Simulation summary

Formula; Symmetry; System; Theory; Remark; Result; experiment
Ba2ZrTiO6; I4/mmm; on the lattice of Sr2ZrTiO6; HSE06; -; calculated bandgap 4.04 eV; unstrained Ba2ZrTiO6 (alloy, Pm-3m): band gap 3.3 eV (diffuse reflectance)
TaWSe4; P-6m2; -; rSCAN; -; density of states within about 0.2 eV of the Fermi energy 0.408 states/eV per atom; -
HZO (HfZrO4); Cmmm; -; PBE; -; volume 12.9 Å³ per atom; -
NbMo3Se8; Pmm2; -; PBE; doubtful; density of states within about 0.4 eV of the Fermi energy 0.275 states/eV per atom; -
LuIn2GaO6; R3; -; PBE; doubtful; hole effective mass (harmonic mean over directions) 2.173 m_e; -
1T-TaS2; P-3m1; -; PBE+D3(BJ); without LO-TO splitting; highest phonon wavenumber at q = 0 (without LO–TO splitting) 376 cm⁻¹; TaS2 (2H, P63/mmc): highest zone-centre phonon 404 cm⁻¹ (single crystal, 300 K, Raman spectroscopy)
LiInNF; R3m; -; PBE+D3; -; calculated minimum vertical band gap 0.938 eV; -
Ca2FeTeO6; Fm-3m; on the lattice of Sr2FeTeO6; PBEsol; -; maximum local spin moment 3.644 Bohr magnetons; -